Simulation summary

C38-type AlGeMn (100) surface, d$_{slab}$ = 7.7 Å; DFT-PBE; density of states within about 0.2 eV of the Fermi energy 0.639 states/eV per atom; spin polarization near the Fermi level -11.74 %; largest local spin magnetic moment μ$_{spin}$ 2.655 μ_B
C$_{3}$Ti$_{4}$ (R$\bar{3}$m), Hg replacing Ti (site 2 of 2), on 1 of 16 sublattice sites; DFT-PBE (remark: doubtful: it includes the strain energy of another functional's geometry); substitutional energy 3.68 eV
MgO$_{2}$Zn (11$\bar{2}$0) surface (R$\bar{3}$m), d$_{slab}$ = 6.0 Å; DFT-PBEsol; surface formation energy 1.85 J m⁻²
AlHf$_{4}$Ni$_{4}$Sn (P4/m); DFT-r2SCAN; density of states within about 0.4 eV of the Fermi energy 0.505 states/eV per atom
Al3BAs4 (P-43m); DFT-PBEsol; atomic volume 20.4 A^3/atom
TaNbN2 (Amm2), (100) surface, 7.4 Å film; PW91; workfunction 4.27 eV
Ge$_{2}$HfO$_{8}$Zr (Pm); HSE06@PBE; theoretical E$_{g}$ 5.70 eV
Ca$_{2}$Mn$_{3}$O$_{8}$ (C2/m); DFT-PBE; magnetization M 0.69 μB/atom
Al$_{3}$Ni (11$\bar{2}$0) surface (R$\bar{3}$m), d$_{slab}$ = 8.4 Å; EAM (force field); surface formation energy 1.28 J m⁻²
zinc-blende GeSi (110) surface (F$\bar{4}$3m), H-capped slab of thickness 11.9 Å; DFT-r2SCAN; IP 4.66 eV
Mo$_{2}$S$_{3}$Se (Cm); PBE+D3(BJ); atomic volume 17.9 A^3/atom
InSn$_{4}$ (Ccce); DFT (LDA); density of states within about 0.4 eV of the Fermi energy 0.534 states/eV per atom
PbSnTe$_{2}$ (110) surface (P4/mmm), d$_{slab}$ = 12.7 Å; LAK; EA 3.35 eV
antifluorite Li$_{2}$Se; r2SCAN+D3(BJ); atomic volume 17.3 A^3/atom; vs experiment: volume 18.05 Å³/atom (diffraction)
NaBiH6 (R-3), Sn substituting for Bi, 1 in 4; PET-MAD-S 1.6 (machine-learned potential) (remark: doubtful: it relaxed to a cell whose proportions differ from the given one's by over 8%); substitutional energy -1.20 eV
O$_{6}$Pb$_{2}$ScTa (Amm2), neutral O-site vacancy (next to 1 Ta), 30 atoms per supercell; DFT-PBEsol; maximum host-atom displacement Δr$_{max}$ 0.583 Å